Relaxed structures from a DFT study of Pd on Ti's site in Pb2ZrTiO6 (R3m)

They can include metastable forms and reference structures, such as a clean host or a free molecule. Learned potentials proposed many of the starting structures, and made any amorphous part.

A periodic cell (O78Pb26PdTi12Zr13, charge +1, atomic moments summing to 0.9 μB), relaxed in r2SCAN with forces of up to 0.13 eV/Å left:
130
Lattice="11.4679 -3.3105 4.7477 8.6009 1.6552 -9.4954 2.867 8.2762 9.4954" pbc="T T T"
O 9.962 2.46 -7.612
Pd 8.601 1.68 -6.389
O 7.16 0.835 -5.298
O 10.038 0.807 -5.311
O 12.904 0.845 -5.324
O 15.775 0.842 -5.315
O 8.631 3.353 -5.299
Pb 11.398 3.321 -4.793
Zr 11.472 0.029 -3.873
Zr 17.183 0.037 -3.885
Zr 8.591 4.982 -3.87
O 12.981 -0.851 -2.876
O 15.679 -0.859 -2.883
O 18.716 -0.821 -2.859
O 5.711 1.779 -2.863
O 11.45 1.784 -2.871
O 17.192 1.786 -2.883
O 7.07 4.117 -2.863
O 10.125 4.128 -2.861
O 12.808 4.112 -2.866
Pb 8.619 1.669 -2.454
Pb 14.347 1.701 -2.424
Pb 11.47 6.642 -2.447
Ti 14.328 -1.63 -1.501
Ti 5.74 3.328 -1.5
Ti 11.467 3.341 -1.501
Ti 17.201 3.334 -1.505
O 2.847 0.027 -0.578
O 8.6 0.025 -0.58
O 14.337 0.024 -0.577
O 4.283 2.51 -0.56
O 7.157 2.5 -0.567
O 10.031 2.507 -0.575
O 12.901 2.502 -0.576
O 15.767 2.504 -0.576
O 18.637 2.51 -0.576
O 11.475 4.996 -0.553
O 17.199 4.99 -0.572
O 10.045 7.477 -0.58
O 12.89 7.481 -0.575
Pb 5.754 0.014 -0.036
Pb 11.465 0.032 -0.029
Pb 17.238 -0.004 -0.032
Pb 8.595 4.981 -0.031
Pb 14.343 4.991 -0.036
Zr 2.889 1.682 0.858
Zr 8.605 1.678 0.87
Zr 14.337 1.673 0.872
Zr 11.461 6.637 0.861
O 11.464 -1.548 1.88
O 4.394 0.8 1.871
O 7.089 0.785 1.869
O 10.114 0.781 1.873
O 12.818 0.786 1.875
O 15.854 0.795 1.869
O 2.846 3.429 1.871
O 8.583 3.431 1.87
O 14.33 3.433 1.868
O 20.062 3.425 1.874
O 7.25 5.767 1.872
O 9.95 5.756 1.87
O 12.98 5.763 1.873
O 15.673 5.768 1.873
O 18.724 5.762 1.873
O 11.453 8.387 1.886
Pb 8.605 -1.616 2.301
Pb 14.339 -1.627 2.3
Pb 5.748 3.339 2.32
Pb 17.21 3.325 2.312
Pb 11.474 3.357 2.315
Pb 8.58 8.292 2.325
Pb 14.345 8.291 2.323
Ti 5.734 0.03 3.242
Ti 11.467 0.033 3.246
Ti 8.598 4.988 3.246
Ti 14.335 4.981 3.246
Ti 20.068 4.987 3.246
O 10.041 -0.831 4.172
O 12.887 -0.831 4.178
O 5.749 1.678 4.171
O 11.465 1.675 4.179
O 17.199 1.679 4.175
O 10.027 4.147 4.165
O 12.899 4.144 4.161
O 4.303 4.166 4.167
O 7.163 4.159 4.174
O 15.77 4.154 4.169
O 18.634 4.161 4.173
O 8.584 6.645 4.174
O 14.344 6.64 4.177
O 20.095 6.645 4.176
Pb 11.468 -3.261 4.608
Pb 8.605 1.702 4.715
Pb 14.321 1.684 4.718
Pb 5.745 6.636 4.717
Pb 17.203 6.638 4.714
Pb 11.474 6.755 4.7
Zr 5.716 3.327 5.622
Zr 17.196 3.331 5.622
Zr 11.461 3.354 5.623
Zr 8.596 8.304 5.622
O 7.243 2.456 6.62
O 9.934 2.476 6.618
O 12.982 2.466 6.618
O 15.675 2.452 6.616
O 5.724 5.09 6.616
O 11.468 5.097 6.624
O 17.199 5.09 6.618
O 4.381 7.42 6.622
O 7.084 7.425 6.622
O 10.116 7.422 6.625
O 12.81 7.433 6.625
Pb 11.482 0.025 7.08
Pb 8.601 4.992 7.057
Pb 14.317 4.993 7.052
Ti 14.334 1.68 7.99
Ti 5.732 6.644 7.993
Ti 11.463 6.638 7.99
O 12.897 0.862 8.929
O 14.339 3.339 8.913
O 7.163 5.814 8.923
O 10.027 5.815 8.923
O 12.899 5.809 8.92
O 15.759 5.822 8.916
O 18.63 5.816 8.921
Pb 11.469 3.328 9.465
Zr 8.599 4.986 10.374
Zr 14.333 4.987 10.36
O 12.819 4.102 11.368
O 8.603 6.739 11.374

A periodic cell (O36Pb12PdTi5Zr6), relaxed in r2SCAN with forces of up to 0.21 eV/Å left:
60
Lattice="5.7339 -6.621 -4.7477 -2.867 8.2762 -4.7477 5.7339 6.621 4.7477" pbc="T T T"
O 4.299 2.342 -7.59
Pd 2.873 1.653 -6.379
O 5.843 -1.654 -5.3
O 4.255 0.718 -5.271
O 3.002 3.329 -5.292
O 1.358 5.695 -5.283
O 7.115 5.727 -5.293
O 4.258 5.908 -5.285
Pb 2.89 -1.585 -4.797
Pb 0.053 3.341 -4.805
Pb 5.675 3.277 -4.817
Zr 5.742 -0.002 -3.866
Zr 8.6 4.941 -3.889
Zr 2.873 4.97 -3.874
O 7.323 -0.751 -2.856
O 5.598 1.754 -2.857
O 2.738 6.704 -2.86
O 4.293 8.921 -2.859
O 1.572 9.138 -2.861
O 7.3 9.17 -2.851
O 4.276 -0.979 -2.835
O 1.429 3.95 -2.848
O 7.152 3.976 -2.835
O 4.426 4.171 -2.843
O 8.477 6.699 -2.848
Pb 2.915 1.733 -2.496
Pb 8.622 1.68 -2.464
Pb 5.76 -3.317 -2.439
Pb -0.02 6.628 -2.44
Pb 5.726 6.653 -2.448
Ti 8.607 -1.654 -1.494
Ti 2.878 -1.634 -1.499
Ti -0.001 3.309 -1.494
Ti 5.76 3.329 -1.511
Ti 2.863 8.303 -1.495
O 8.734 0.011 -0.571
O 4.245 2.565 -0.554
O 5.823 4.957 -0.555
O 4.225 7.338 -0.552
O 4.237 12.517 -0.555
O 2.953 -0.003 -0.546
O 1.35 2.369 -0.541
O 7.088 2.367 -0.524
O 9.987 2.577 -0.539
O 1.388 7.54 -0.548
O 7.092 7.555 -0.53
O 2.979 9.926 -0.539
Pb 5.732 0.002 -0.035
Pb 2.893 5.018 -0.041
Zr 2.894 1.684 0.86
Zr 8.585 1.679 0.862
Zr 5.752 6.654 0.86
O 2.733 3.413 1.892
O 8.48 3.4 1.898
O 4.31 5.625 1.888
O 7.279 5.811 1.897
O 5.57 8.364 1.917
O 4.444 10.818 1.89
Pb 5.765 3.439 2.279
Pb 5.75 6.644 4.607

A periodic cell (O36Pb12PdTi5Zr6, charge +2), relaxed in HSE06 with forces of up to 0.16 eV/Å left:
60
Lattice="5.7339 -6.621 -4.7477 -2.867 8.2762 -4.7477 5.7339 6.621 4.7477" pbc="T T T"
O 4.343 2.184 -7.67
O 1.595 2.538 -7.587
Pd 2.927 1.608 -6.407
O 5.907 -1.635 -5.36
O 4.249 0.646 -5.322
O 3.484 3.227 -5.332
O 1.398 5.646 -5.301
O 7.149 5.806 -5.344
O 4.262 5.942 -5.269
Pb 5.5 2.958 -4.52
Zr 5.696 -0.127 -3.873
Zr 8.576 4.942 -3.949
Zr 2.847 5.068 -3.81
O 7.004 3.826 -3.184
O 4.264 -1.069 -2.888
O 7.264 -0.832 -2.901
O 1.397 3.968 -2.923
O 4.417 4.102 -2.912
O 4.305 8.928 -2.916
O 1.637 9.171 -2.936
O 5.455 1.636 -2.805
O 8.362 6.652 -2.825
O 2.69 6.693 -2.734
Pb 2.768 1.584 -2.494
Pb 8.677 1.642 -2.46
Pb -0.063 6.564 -2.5
Pb 5.757 6.766 -2.463
Pb 5.925 -3.266 -2.424
Ti 2.907 -1.694 -1.476
Ti 8.636 -1.646 -1.465
Ti 0.019 3.295 -1.498
Ti 2.876 8.403 -1.52
Ti 5.686 3.312 -1.432
O 3.08 10.046 -0.681
O 2.98 -0.005 -0.618
O 8.696 0.025 -0.593
O 1.364 2.387 -0.564
O 7.099 2.439 -0.583
O 5.82 4.978 -0.628
O 4.263 2.624 -0.5
O 10.012 2.59 -0.548
O 4.165 7.468 -0.533
O 7.117 7.593 -0.53
O 1.174 8.016 -0.481
O 4.271 12.575 -0.509
Pb 5.839 0.082 -0.078
Pb 2.905 4.9 -0.003
Pb 8.554 5.022 -0.045
Pb 5.723 9.933 -0.044
Zr 5.724 6.654 0.834
Zr 2.915 1.621 0.859
Zr 8.671 1.702 0.879
O 4.254 5.677 1.838
O 2.718 3.358 1.899
O 8.405 3.392 1.914
O 7.265 5.848 1.869
O 5.593 8.359 1.916
O 4.361 10.792 1.874
Pb 5.802 3.389 2.236
Pb 5.786 6.602 4.579

A periodic cell (O36Pb12PdTi5Zr6, charge +1, net moment 1 μB), relaxed in HSE06 with forces of up to 0.12 eV/Å left:
60
Lattice="5.7339 -6.621 -4.7477 -2.867 8.2762 -4.7477 5.7339 6.621 4.7477" pbc="T T T"
O 4.25 2.373 -7.651
Pd 2.897 1.641 -6.407
O 7.196 5.836 -5.354
O 5.736 -1.656 -5.336
O 4.346 0.832 -5.349
O 3.134 3.286 -5.326
O 1.429 5.746 -5.337
O 4.33 5.8 -5.299
Pb 2.865 -1.572 -4.771
Pb 5.447 3.187 -4.629
Zr 5.751 -0.051 -3.88
Zr 8.56 4.929 -3.914
Zr 2.817 5.023 -3.843
O 6.996 4.016 -2.984
O 4.203 -0.89 -2.896
O 7.225 -0.892 -2.859
O 5.617 1.729 -2.896
O 1.328 4.073 -2.895
O 4.323 4.076 -2.86
O 2.848 6.725 -2.86
O 8.528 6.69 -2.866
O 4.256 9.03 -2.924
O 1.543 9.069 -2.882
O 7.252 9.073 -2.838
Pb 2.873 1.616 -2.459
Pb 5.867 -3.276 -2.427
Pb 8.676 1.644 -2.443
Pb -0.02 6.611 -2.433
Pb 5.728 6.734 -2.438
Ti 2.889 -1.678 -1.499
Ti 8.634 -1.653 -1.475
Ti 0.013 3.297 -1.49
Ti 5.734 3.321 -1.465
Ti 2.843 8.294 -1.482
O 2.86 -0.009 -0.592
O 8.63 -0.002 -0.588
O 1.397 2.464 -0.572
O 4.297 2.49 -0.554
O 7.142 2.469 -0.589
O 10.034 2.493 -0.578
O 5.739 4.947 -0.587
O 1.447 7.489 -0.552
O 4.295 7.472 -0.591
O 2.935 9.958 -0.611
O 4.296 12.458 -0.558
O 7.182 7.465 -0.543
Pb 5.813 0.054 -0.017
Pb 2.908 4.95 -0.005
Pb 5.679 9.923 -0.009
Zr 5.753 6.641 0.848
Zr 2.91 1.641 0.858
Zr 8.642 1.694 0.868
O 4.217 5.754 1.84
O 2.825 3.393 1.859
O 8.538 3.42 1.869
O 7.229 5.76 1.882
O 5.668 8.368 1.884
O 4.332 10.711 1.856
Pb 5.793 3.333 2.296
Pb 5.795 6.579 4.606

A periodic cell (O36Pb12PdTi5Zr6), relaxed in HSE06 with forces of up to 0.17 eV/Å left:
60
Lattice="5.7339 -6.621 -4.7477 -2.867 8.2762 -4.7477 5.7339 6.621 4.7477" pbc="T T T"
O 4.217 2.451 -7.606
Pd 2.867 1.656 -6.391
O 5.7 -1.664 -5.304
O 4.341 0.849 -5.31
O 2.857 3.338 -5.313
O 1.432 5.813 -5.314
O 4.326 5.794 -5.297
O 7.192 5.839 -5.323
Pb 2.931 -1.578 -4.758
Pb 5.616 3.247 -4.774
Pb 0.037 3.295 -4.751
Pb 2.882 8.275 -4.73
Zr 5.772 -0.013 -3.855
Zr 8.583 4.917 -3.87
Zr 2.85 4.965 -3.855
O 7.251 -0.884 -2.85
O 4.196 -0.828 -2.871
O 5.693 1.755 -2.868
O 4.335 4.046 -2.875
O 1.325 4.08 -2.862
O 2.885 6.716 -2.87
O 8.612 6.71 -2.866
O 1.493 9.027 -2.875
O 7.231 9.039 -2.855
O 4.209 9.067 -2.88
O 7.045 4.115 -2.845
Pb 3.006 1.685 -2.451
Pb 5.723 -3.328 -2.389
Pb 8.763 1.618 -2.441
Pb 5.742 6.611 -2.407
Pb -0.019 6.656 -2.39
Ti 2.861 -1.652 -1.478
Ti 8.598 -1.662 -1.474
Ti 0.036 3.313 -1.478
Ti 5.793 3.302 -1.495
Ti 2.873 8.275 -1.48
O 2.822 -0.008 -0.564
O 8.625 -0.005 -0.566
O 10.051 2.442 -0.572
O 1.405 2.479 -0.555
O 4.295 2.458 -0.564
O 5.672 4.947 -0.572
O 1.451 7.443 -0.559
O 7.169 7.413 -0.555
O 4.284 7.465 -0.57
O 2.858 9.94 -0.57
O 4.301 12.422 -0.56
O 7.147 2.486 -0.54
Pb 2.936 4.976 0.011
Zr 2.891 1.67 0.857
Zr 8.599 1.678 0.871
Zr 5.784 6.623 0.853
O 2.901 3.414 1.87
O 8.641 3.407 1.878
O 7.229 5.698 1.889
O 4.22 5.795 1.866
O 5.687 8.363 1.877
O 4.347 10.685 1.879
Pb 5.755 3.326 2.337
Pb 5.753 6.601 4.632

A periodic cell (O36Pb12PdTi5Zr6, charge -1, net moment 1 μB), relaxed in HSE06:
60
Lattice="5.7339 -6.621 -4.7477 -2.867 8.2762 -4.7477 5.7339 6.621 4.7477" pbc="T T T"
O 4.395 2.309 -7.791
Pd 2.863 1.66 -6.374
O 5.782 -1.678 -5.319
O 4.278 0.723 -5.29
O 2.981 3.389 -5.309
O 1.397 5.786 -5.302
O 7.115 5.762 -5.298
O 4.264 5.875 -5.31
Pb 2.892 -1.555 -4.766
Pb 0.064 3.212 -4.757
Pb 5.623 3.303 -4.762
Pb 2.967 8.254 -4.748
Zr 5.727 0.006 -3.883
Zr 8.592 4.934 -3.88
Zr 2.855 4.967 -3.862
O 4.221 -0.944 -2.894
O 7.251 -0.833 -2.892
O 5.636 1.743 -2.888
O 1.371 3.993 -2.884
O 7.104 4.015 -2.856
O 4.398 4.127 -2.884
O 2.814 6.726 -2.876
O 8.522 6.669 -2.852
O 4.303 8.977 -2.861
O 1.602 9.119 -2.903
O 7.283 9.131 -2.883
Pb 2.955 1.692 -2.459
Pb 5.863 -3.308 -2.393
Pb 8.652 1.69 -2.414
Pb -0.108 6.679 -2.427
Pb 5.746 6.724 -2.379
Ti 2.908 -1.652 -1.49
Ti 8.646 -1.64 -1.476
Ti 0.012 3.321 -1.487
Ti 5.773 3.349 -1.499
Ti 2.835 8.26 -1.489
O 2.93 0.016 -0.641
O 8.62 0.013 -0.579
O 1.384 2.423 -0.592
O 4.271 2.523 -0.634
O 9.993 2.544 -0.566
O 1.378 7.503 -0.591
O 2.93 9.942 -0.587
O 7.117 2.446 -0.547
O 5.722 4.93 -0.546
O 4.145 7.366 -0.521
O 6.892 7.497 -0.501
O 4.262 12.509 -0.55
Pb 0.15 0.023 -0.069
Pb 2.851 5.026 -0.002
Zr 2.976 1.705 0.832
Zr 8.635 1.687 0.87
Zr 5.717 6.606 0.907
O 2.755 3.391 1.888
O 8.483 3.405 1.901
O 4.182 5.665 1.891
O 7.238 5.771 1.884
O 5.567 8.358 1.903
O 4.384 10.758 1.885
Pb 5.864 3.317 2.344

A periodic cell (O36Pb12PdTi5Zr6, charge -2, net moment 2 μB), relaxed in HSE06 with forces of up to 0.11 eV/Å left:
60
Lattice="5.7339 -6.621 -4.7477 -2.867 8.2762 -4.7477 5.7339 6.621 4.7477" pbc="T T T"
Pb 2.873 1.651 -9.478
O 4.159 2.683 -7.744
Pb 2.905 4.865 -7.133
Pd 2.877 1.659 -6.314
O 5.682 -1.676 -5.299
O 4.603 0.917 -5.256
O 2.672 3.531 -5.252
O 4.339 5.773 -5.3
O 7.209 5.876 -5.331
O 1.433 5.979 -5.241
Pb 2.8 -1.523 -4.758
Pb 5.673 3.175 -4.769
Pb 0.13 3.358 -4.756
Pb 2.872 8.269 -4.737
Zr 8.6 4.882 -3.897
Zr 5.729 -0.037 -3.832
Zr 2.896 4.988 -3.83
O 8.804 6.636 -2.999
O 7.045 8.892 -2.968
O 7.231 -0.985 -2.865
O 4.133 -0.758 -2.859
O 5.925 1.738 -2.882
O 4.328 3.961 -2.866
O 1.298 4.215 -2.865
O 2.989 6.778 -2.869
O 1.418 8.947 -2.862
O 4.135 9.195 -2.895
O 3.001 -3.214 -2.836
O 7.033 4.195 -2.828
Pb 8.571 1.623 -2.431
Pb 2.837 1.676 -2.421
Pb -0.072 6.66 -2.396
Pb 5.881 6.735 -2.418
Ti 2.876 -1.666 -1.471
Ti 8.597 -1.649 -1.481
Ti -0.014 3.327 -1.486
Ti 5.736 3.35 -1.496
Ti 2.887 8.235 -1.485
O 2.714 0.011 -0.6
O 8.475 0.02 -0.608
O 4.356 2.347 -0.624
O 10.107 2.404 -0.568
O 1.507 2.595 -0.632
O 7.205 2.575 -0.581
O 4.359 7.526 -0.577
O 2.746 9.913 -0.586
O 4.362 12.281 -0.595
O 5.567 4.867 -0.494
O 7.133 7.125 -0.502
O 1.593 7.338 -0.514
Pb 2.853 4.991 0.002
Zr 2.912 1.684 0.833
Zr 8.561 1.722 0.848
Zr 5.716 6.633 0.901
O 2.985 3.417 1.861
O 7.152 5.598 1.887
O 4.125 5.846 1.884
O 5.868 8.374 1.873
O 4.346 10.601 1.881
Pb 5.747 3.331 2.327

A periodic cell (O36Pb12PdTi5Zr6, charge -3, net moment 1 μB), relaxed in HSE06 with forces of up to 0.14 eV/Å left:
60
Lattice="5.7339 -6.621 -4.7477 -2.867 8.2762 -4.7477 5.7339 6.621 4.7477" pbc="T T T"
Pb 2.874 1.671 -9.358
O 4.284 2.443 -7.71
Pd 3.383 1.955 -5.461
O 4.395 0.22 -5.418
O 2.407 3.711 -5.367
O 7.099 5.72 -5.374
O 4.283 5.797 -5.336
O 5.973 -1.811 -5.197
O 1.366 6.044 -5.198
Pb 5.866 3.308 -4.78
Pb 0.17 3.354 -4.782
Zr 5.724 -0.066 -3.88
Zr 8.677 4.862 -3.92
Zr 2.93 5.038 -3.844
O 8.438 6.601 -3.055
O 5.834 1.713 -2.964
O 7.099 9.056 -3.031
O 4.184 -0.876 -2.872
O 7.334 -0.819 -2.911
O 4.377 4.038 -2.892
O 1.365 4.137 -2.896
O 7.089 4.073 -2.882
O 2.852 6.772 -2.866
O 1.473 9.021 -2.935
O 4.17 9.1 -2.875
Pb 5.558 -3.475 -2.529
Pb 0.001 6.721 -2.501
Pb 6.211 6.92 -2.511
Pb 8.437 1.565 -2.426
Pb 2.783 1.667 -2.432
Ti 8.557 -1.678 -1.499
Ti 2.895 -1.627 -1.504
Ti -0.035 3.318 -1.474
Ti 5.692 3.387 -1.525
Ti 2.892 8.25 -1.497
O 2.818 0.054 -0.657
O 4.324 2.429 -0.656
O 8.521 -0.007 -0.618
O 1.496 2.481 -0.648
O 7.145 2.461 -0.642
O 1.377 7.446 -0.647
O 2.74 9.887 -0.577
O 4.284 12.381 -0.586
O 10.065 2.495 -0.544
O 5.674 4.857 -0.498
O 7.109 7.246 -0.476
O 4.185 7.468 -0.468
Pb 8.494 5.228 -0.166
Pb 2.781 4.942 -0.052
Pb 5.695 0.016 -0.005
Zr 2.884 1.686 0.823
Zr 8.486 1.758 0.837
Zr 5.663 6.655 0.881
O 2.817 3.426 1.815
O 4.244 5.655 1.911
O 7.167 5.665 1.865
O 5.796 8.384 1.873
O 8.706 3.36 2.005
O 4.41 10.775 1.979
Pb 5.704 3.55 2.291

A periodic cell (O36Pb12PdTi5Zr6, charge -4), relaxed in HSE06 with forces of up to 0.14 eV/Å left:
60
Lattice="5.7339 -6.621 -4.7477 -2.867 8.2762 -4.7477 5.7339 6.621 4.7477" pbc="T T T"
O 4.287 2.501 -7.792
Pb 2.757 4.604 -7.267
O 4.363 0.165 -5.425
O 7.173 5.796 -5.379
Pd 3.395 1.921 -5.251
O 2.385 3.655 -5.296
O 4.344 5.707 -5.332
O 1.423 6.025 -5.198
O 5.924 -1.849 -5.088
Pb 5.652 3.273 -4.819
Pb 0.064 3.37 -4.762
Zr 5.688 -0.033 -3.885
Zr 8.589 4.828 -3.932
Zr 2.881 5.035 -3.822
O 8.631 6.665 -3.149
O 7.157 9.072 -3.061
O 5.933 1.77 -2.965
O 7.294 -0.802 -2.886
O 4.406 4.075 -2.872
O 2.926 6.805 -2.896
O 1.511 9.078 -2.911
O 4.215 9.144 -2.858
O 3.019 -3.232 -2.801
O 4.157 -0.737 -2.802
O 1.378 4.17 -2.805
O 7.141 4.25 -2.681
Pb -0.386 6.825 -2.678
Pb 6.244 6.934 -2.575
Pb 8.41 1.508 -2.461
Pb 2.75 1.594 -2.514
Ti 8.574 -1.685 -1.501
Ti 2.926 -1.636 -1.488
Ti -0.012 3.355 -1.464
Ti 5.684 3.396 -1.52
Ti 2.853 8.236 -1.507
O 4.341 2.347 -0.694
O 2.775 -0.029 -0.551
O 8.487 -0.024 -0.592
O 1.457 2.482 -0.615
O 7.135 2.452 -0.62
O 10.064 2.459 -0.61
O 7.091 7.084 -0.552
O 1.422 7.433 -0.604
O 2.858 9.877 -0.553
O 4.352 12.31 -0.609
O 4.221 7.456 -0.512
O 5.586 4.777 -0.38
Pb 8.448 5.149 -0.173
Pb 2.708 5.003 -0.068
Pb 5.711 0.016 -0.006
Pb 0.026 0.074 0.008
Zr 2.938 1.731 0.784
Zr 8.508 1.766 0.813
Zr 5.636 6.639 0.849
O 2.872 3.463 1.795
O 5.841 8.403 1.81
O 7.153 5.672 1.891
O 4.187 5.762 1.935
O 4.422 10.819 1.936
Pb 5.78 3.509 2.297

A periodic cell (O36Pb12PdTi5Zr6, charge +2, net moment 2 μB), relaxed in HSE06 with forces of up to 0.11 eV/Å left:
60
Lattice="5.7339 -6.621 -4.7477 -2.867 8.2762 -4.7477 5.7339 6.621 4.7477" pbc="T T T"
O 4.376 2.095 -7.654
O 1.612 2.596 -7.558
Pd 2.913 1.602 -6.411
O 5.958 -1.637 -5.351
O 4.238 0.543 -5.415
O 3.314 3.238 -5.325
O 1.345 5.605 -5.326
O 7.048 5.645 -5.294
O 4.215 5.932 -5.273
Pb 5.626 3.282 -4.62
Zr 8.617 4.953 -3.89
Zr 5.746 -0.04 -3.835
Zr 2.825 4.984 -3.848
O 4.266 -1.014 -2.878
O 7.293 -0.777 -2.851
O 5.506 1.744 -2.896
O 1.449 3.861 -2.918
O 7.109 3.913 -2.929
O 4.424 4.219 -2.863
O 8.324 6.692 -2.865
O 4.295 8.871 -2.887
O 1.627 9.216 -2.869
O -1.243 4.336 -2.846
O 2.485 6.669 -2.812
Pb 2.867 1.628 -2.473
Pb 5.818 -3.27 -2.44
Pb 8.648 1.598 -2.428
Pb 5.776 6.68 -2.435
Pb 0.049 6.591 -2.307
Ti 2.886 -1.684 -1.483
Ti 0.019 3.256 -1.491
Ti 2.867 8.348 -1.459
Ti 8.606 -1.673 -1.448
Ti 5.736 3.307 -1.441
O 2.967 -0.043 -0.569
O 8.724 -0.019 -0.558
O 4.233 2.565 -0.55
O 9.985 2.607 -0.556
O 5.828 4.931 -0.553
O 4.171 7.35 -0.562
O 1.283 7.699 -0.55
O 4.2 12.564 -0.559
O 1.331 2.34 -0.545
O 7.076 2.364 -0.549
O 7.093 7.598 -0.537
O 3.05 9.937 -0.537
Pb 0.106 -0.04 -0.165
Pb 5.757 9.885 -0.056
Pb 5.788 0.04 -0.025
Pb 2.906 4.942 -0.004
Pb 8.589 4.98 -0.033
Zr 2.935 1.639 0.875
Zr 8.64 1.657 0.899
Zr 5.736 6.627 0.862
O 2.675 3.36 1.886
O 8.414 3.386 1.887
O 4.287 5.625 1.896
O 7.27 5.849 1.889
O 5.515 8.373 1.899
Pb 5.778 3.38 2.274

A periodic cell (O36Pb12PdTi5Zr6, charge +2), relaxed in DD-RSH-CAM with forces of up to 0.16 eV/Å left:
60
Lattice="5.7339 -6.621 -4.7477 -2.867 8.2762 -4.7477 5.7339 6.621 4.7477" pbc="T T T"
O 4.288 2.284 -7.673
Pd 2.933 1.604 -6.422
O 4.383 0.847 -5.357
O 7.27 5.893 -5.408
O 5.741 -1.656 -5.336
O 3.331 3.237 -5.327
O 1.469 5.753 -5.345
O 4.411 5.713 -5.246
Pb 2.838 -1.559 -4.766
Pb 5.253 3.153 -4.438
Zr 8.579 4.946 -3.981
Zr 5.747 -0.08 -3.881
Zr 2.764 5.092 -3.8
O 6.841 3.954 -3.304
O 4.287 9.034 -2.962
O 4.205 -0.926 -2.909
O 5.527 1.713 -2.891
O 1.282 4.1 -2.9
O 1.555 9.077 -2.869
O 7.176 -0.956 -2.83
O 4.229 4.061 -2.792
O 2.823 6.75 -2.817
O 8.492 6.655 -2.846
O 7.269 9.044 -2.844
Pb 5.943 -3.185 -2.406
Pb 2.74 1.546 -2.432
Pb 8.717 1.648 -2.429
Pb -0.015 6.658 -2.426
Pb 5.758 6.832 -2.44
Ti 2.911 -1.679 -1.508
Ti 8.671 -1.656 -1.462
Ti 0.017 3.313 -1.498
Ti 2.827 8.308 -1.471
Ti 5.672 3.307 -1.408
O 3.003 9.993 -0.666
O 2.877 -0.007 -0.614
O 8.636 -0.009 -0.598
O 1.401 2.461 -0.585
O 7.144 2.481 -0.647
O 10.044 2.476 -0.593
O 5.767 4.938 -0.603
O 4.31 7.511 -0.594
O 4.329 2.501 -0.48
O 7.208 7.468 -0.535
O 1.427 7.568 -0.516
O 4.332 12.455 -0.541
Pb 5.849 0.122 -0.008
Pb 2.898 4.927 0.027
Pb 5.634 9.915 -0.01
Zr 5.735 6.641 0.829
Zr 2.915 1.626 0.877
Zr 8.693 1.714 0.875
O 4.187 5.761 1.812
O 4.271 10.665 1.85
O 2.808 3.374 1.872
O 8.517 3.423 1.876
O 7.232 5.785 1.883
O 5.691 8.358 1.888
Pb 5.838 3.331 2.271
Pb 5.792 6.598 4.612

A periodic cell (O36Pb12PdTi5Zr6, charge +1, net moment 1 μB), relaxed in DD-RSH-CAM with forces of up to 0.11 eV/Å left:
60
Lattice="5.7339 -6.621 -4.7477 -2.867 8.2762 -4.7477 5.7339 6.621 4.7477" pbc="T T T"
O 4.268 2.322 -7.664
Pd 2.907 1.612 -6.421
O 4.315 0.723 -5.377
O 7.191 5.83 -5.369
O 5.759 -1.679 -5.337
O 3.179 3.241 -5.318
O 1.437 5.74 -5.347
O 4.33 5.805 -5.298
Pb 2.869 -1.56 -4.765
Pb 5.455 3.254 -4.603
Zr 5.742 -0.037 -3.888
Zr 8.557 4.921 -3.92
Zr 2.807 5.056 -3.822
O 6.978 4.021 -3.001
O 4.213 -0.909 -2.899
O 7.215 -0.898 -2.865
O 5.59 1.746 -2.927
O 1.329 4.073 -2.9
O 4.316 4.098 -2.857
O 2.845 6.744 -2.855
O 8.507 6.685 -2.886
O 4.266 9.039 -2.927
O 1.553 9.086 -2.883
O 7.273 9.082 -2.849
Pb 5.864 -3.219 -2.406
Pb 2.866 1.616 -2.424
Pb 8.676 1.644 -2.409
Pb -0.033 6.613 -2.408
Pb 5.746 6.75 -2.404
Ti 2.889 -1.676 -1.504
Ti 8.63 -1.651 -1.477
Ti 0.02 3.293 -1.49
Ti 5.72 3.325 -1.46
Ti 2.837 8.292 -1.483
O 2.878 -0.013 -0.604
O 8.636 -0.004 -0.598
O 1.397 2.446 -0.585
O 4.298 2.49 -0.558
O 7.134 2.461 -0.61
O 10.039 2.482 -0.593
O 5.737 4.943 -0.589
O 7.178 7.447 -0.566
O 1.441 7.493 -0.564
O 4.293 7.481 -0.596
O 2.937 9.959 -0.616
O 4.301 12.453 -0.57
Pb 5.82 0.087 0.005
Pb 2.891 4.957 0.022
Pb 5.669 9.924 0.016
Zr 2.908 1.639 0.868
Zr 8.655 1.701 0.88
Zr 5.745 6.635 0.853
O 4.208 5.748 1.835
O 4.335 10.713 1.846
O 2.811 3.392 1.857
O 8.543 3.424 1.868
O 7.237 5.767 1.872
O 5.673 8.369 1.872
Pb 5.793 3.332 2.315
Pb 5.794 6.588 4.636
